Calculated properties

## BaTm2O4 in Pnma
HSE06 results
remark: 4f levels left out
calculated direct band gap: 4.81 eV

## tin monosulfide (SnS) in Pnma, No. 62
HSE06 results
calculated direct band gap: 1.17 eV
measured: smallest direct gap = 1.3 eV (orthorhombic, bulk)

## thallium antimony telluride (TlSbTe2) in R-3m, No. 166
HSE06 results
calculated direct band gap: 0.33 eV
calculated band gap including spin-orbit coupling: 0.00 eV

## ScInS3 in I41/amd
HSE06 results
calculated direct band gap: 2.45 eV
calculated band gap including spin-orbit coupling: 2.43 eV
mass density: 3.63 g/cm^3
E_compound − E_competing phases: 23 meV atom⁻¹

## scheelite-type HfSiO4 in I41/a
HSE06 results
calculated direct band gap: 6.91 eV

## La3BiO6 in Ibca, No. 73
HSE06 results
calculated direct band gap: 4.03 eV

## La2CrO6 in C2/c, No. 15
HSE06 results
calculated direct band gap: 3.56 eV
mass density: 5.52 g/cm^3
E_compound − E_competing phases: -28 meV atom⁻¹
measured: band gap = 2.39 eV (powder, diffuse reflectance absorption edge)

## Ti2VO4 in Fdd2
HSE06 results
calculated direct band gap: 1.51 eV
mass density: 4.77 g/cm^3
E_compound − E_competing phases: 29 meV atom⁻¹

## rocksalt lead sulfide
HSE06 results
calculated direct band gap: 0.88 eV
calculated band gap including spin-orbit coupling: 0.37 eV
measured: smallest direct gap = 0.41 eV (rocksalt, 300 K), band gap = 0.4 eV (galena)

## Hg4CdGa2Te8 in I-4m2, No. 119
HSE06 results
calculated direct band gap: 0.99 eV
calculated band gap including spin-orbit coupling: 0.69 eV

## Zn2Mn3O8 in P6_3mc, No. 186
r2SCAN results
calculated direct band gap: 1.81 eV

## Pb3Ti2O7 in I4/mmm, No. 139
HSE06 results
calculated direct band gap: 3.07 eV
calculated band gap including spin-orbit coupling: 2.59 eV

## α-GeTe in R3m
r2SCANh results
calculated direct band gap: 1.20 eV
calculated band gap including spin-orbit coupling: 0.71 eV
mass density: 5.91 g/cm^3
E_compound − E_competing phases: 45 meV atom⁻¹
measured: band gap = 0.6 eV (distorted rock salt), density = 6.14 g/cm³

## Ge3As2Te6 in R-3m, No. 166
HSE06 results
calculated direct band gap: 0.65 eV

## Te4O9 in R-3, No. 148
HSE06 results
calculated direct band gap: 3.80 eV
calculated band gap including spin-orbit coupling: 3.60 eV

## HfZr2N4 in Pnma
HSE06 results
calculated direct band gap: 0.66 eV
mass density: 8.51 g/cm^3
E_compound − E_competing phases: 78 meV atom⁻¹

## Cs2Ag12Te7 in P-3, No. 147
HSE06 results
calculated direct band gap: 0.99 eV

## In2GeSe4 in C2/m, No. 12
HSE06 results
calculated direct band gap: 0.93 eV
calculated band gap including spin-orbit coupling: 0.55 eV

## magnesium gallium selenide (MgGa2Se4) in I-4, No. 82
HSE06 results
calculated direct band gap: 2.97 eV
measured: band gap = 2.96 eV (defect chalcopyrite-like, tetragonal, powder, 300 K, UV-Vis-NIR diffuse reflectance)

## SrLaTa2O3N3 in P1, No. 1
HSE06 results
calculated direct band gap: 2.06 eV
calculated band gap including spin-orbit coupling: 2.02 eV

## lithium hexafluoroantimonate (LiSbF6) in R-3, No. 148
HSE06 results
calculated direct band gap: 7.70 eV

## Sr3Ta2O8 in C2/c
HSE06 results
calculated direct band gap: 5.67 eV
calculated band gap including spin-orbit coupling: 5.66 eV
mass density: 6.28 g/cm^3
E_compound − E_competing phases: 48 meV atom⁻¹

## orthorhombic lithium thiogallate
HSE06 results
calculated direct band gap: 4.24 eV
calculated band gap including spin-orbit coupling: 4.22 eV
measured: optical gap = 4.02 eV (at 80 K, from a Tauc plot of absorption, on a single crystal), band gap = 4.15 eV

## ordered AgAlSe1.5S0.5 in C2, No. 5
HSE06+D3 results
calculated direct band gap: 2.63 eV
calculated band gap including spin-orbit coupling: 2.60 eV
mass density: 4.91 g/cm^3
E_compound − E_competing phases: 4 meV atom⁻¹